Computed values

Q: What does DFT-HSE06 give for LaScS3 (space group Cmcm) (on the lattice of LaYS3)?
A: The theoretical Eg is 1.53 eV.

Task: estimate the DFT-r2SCAN result for ordered ZnS0.4Se0.6 (space group Imm2).
Answer: volume 21.4 Å3/atom

Task: estimate the WC result for Hf3ZrC2N2 (space group P4mm).
Answer: average DOS within approximately ±0.2 eV of the Fermi level 0.202 states/eV per atom

Q: What does DFT-PBEsol give for Ti6CuSn2 (space group P-62m)?
A: The formation energy from the elements is -0.26 eV atom⁻¹.

Q: What does DFT-HSE06 give for Hg2PtCu3 (space group P-3m1)?
A: The average DOS within approximately ±0.2 eV of the Fermi level is 0.246 states/eV per atom, the c11 is 193.1 GPa, the c12 is 114.1 GPa, the c13 is 79.94 GPa, the c33 is 207.2 GPa and the c44 is 20.99 GPa.

Task: estimate the DFT-r2SCAN result for GeSi6C7 (space group I-4m2).
Answer: ρ 3.657 g/cm^3, average nearest-neighbor distance ⟨dNN⟩ 1.894 Å, a-axis length 3.102 Å, lattice parameter c 30.69 Å and ⟨d⟩ from the Ge site to its 4 NNs 1.953 Å

Q: What does DFT-PBEsol give for Na4Sn2Se3STe2 (space group P1)?
A: The elastic Debye temperature θD is 119.2 K.

Q: What does sX-LDA give for A-type La2O3 (+3.6% shear strain between [1-100] and [0001])?
A: The theoretical Eg is 4.94 eV.
When unstrained La2O3 (P-3m1) is measured, the band gap is 5.4 eV (single crystal, optical absorption edge).

Task: estimate the LAK result for NiPt2Zn (space group P4/mmm) (on the lattice of NiCu2Zn).
Answer: average DOS within approximately ±0.2 eV of the Fermi level 0.523 states/eV per atom, spin polarization ratio near the Fermi energy -26.50 % and highest spin magnetic moment among all atomic sites 0.688 μ_B

Task: estimate the rMS-RPBEl result for MgAgSn2 (space group P4/mmm).
Answer: formation energy from the elements -0.09 eV atom⁻¹

Task: estimate the SOGGA11 result for Pb2SrS3 (space group Immm) (remark: doubtful).
Answer: CBM effective mass 0.26 m_0

Q: What does DFT-r2SCAN give for Na2Ag3F4Br (space group Cm)?
A: The theoretical Eg is 1.26 eV.

Q: What does DFT-r2SCAN give for B3 MgTe (+1.6% biaxial strain in the (001) plane, other dimensions held)?
A: The energy relative to the unstrained structure is 4.218 meV atom⁻¹ and the avg. in-plane stress (+ = tension) is 1.220 GPa.

Q: What does RPA@r2SCAN give for VIrAl2 (space group P4/mmm)?
A: The formation energy from the elements is -0.51 eV atom⁻¹.

Task: estimate the DFT-HSE06 result for La2NiZn (space group R3m) (remark: doubtful: it relaxed to a cell whose proportions differ from the given one's by over 8%).
Answer: theoretical Eg 0.00 eV

Task: estimate the MS0 result for CdPdAu6 (space group I4/mmm) (remark: doubtful).
Answer: average DOS within approximately ±0.2 eV of the Fermi level 0.308 states/eV per atom